1. Hf6CN2 (space group P-31m): SevenNet-0 (machine-learned potential) volume 16 Å³/atom
2. Pb3HgTe4 (lead mercury telluride) (space group P4/mmm), at 2 GPa: rMS-RPBEl volume 32 Å³/atom
3. C2Cr2N3Ti3 (space group I4mm): r²SCAN (remark: doubtful) volume 10 Å³/atom
4. GeIn3N (space group Pm-3m), at 12 GPa: r2SCAN+SOC volume 18 Å³/atom
5. intermetallic MgMoIr2 (space group P4/mmm): TM volume 15 Å³/atom
6. HRhS2 (space group Pmn21), +1.6% (010) biaxial strain: PET-MAD-S 1.6+D3(BJ) (machine-learned potential) volume 16 Å³/atom
7. intermetallic W3Pd2 (space group I4/mmm), +2% (110) biaxial strain: PET-OMAD-S (machine-learned potential) volume 15 Å³/atom
8. C10H6Cl2N2S2 (space group P-1): HSE06+D3 volume 13 Å³/atom; vs observed: volume 12.72 Å³/atom (153 K, diffraction)
9. GeIn2Te4 (space group I-4): PET-MAD-S 1.6 (machine-learned potential) volume 38 Å³/atom
10. intermetallic RuAl2 (space group I4/mmm), uniaxial [110] strain of +2%: SCAN volume 14 Å³/atom
11. Cs2KRbMg2Cd2Sb4 (space group Fmm2): r²SCAN volume 35 Å³/atom
12. O4Te3U4 (space group I4/mmm): MACE-MPA-0 (machine-learned potential) volume 20 Å³/atom